In6GaAlAs8 [R3m] by GGA-PBEsol -> elastic constant C44 25.45 GPa, Poisson's ratio (Hill average) 0.289, Vickers hardness (empirical estimate) 4.336 GPa, longitudinal speed of sound in a polycrystal 4.245 km/s, transverse speed of sound in a polycrystal 2.314 km/s, elastic Debye temperature 256.8 K
ZrMoSi [Fmmm] by HSE -> calculated band gap 0.00 eV
Sc2RuAl [Fm-3m] by r²SCAN -> formation energy -0.58 eV/atom
CsK2Ag3Sb2 [R-3m], on the lattice of RbK2Ag3Sb2 by DD-RSH-CAM -> calculated band gap 1.79 eV
ScPtRhZn [I-4m2] by SCAN+rVV10 -> volume 14.8 Å³/atom
LaRuNAs [P4/nmm] by BEEF-vdW -> volume 17.7 Å³/atom
Li2Mg2AsP [P-4m2], 1 + 1 superlattice by GGA-PBEsol -> mean electron effective mass 0.29 m_e
Mg3BN3 [P4/mmm] by vdW-DF3-opt1 -> volume 10.7 Å³/atom; vs experiment: Mg3BN3 (P63/mmc): volume 12.46 Å³/atom (diffraction)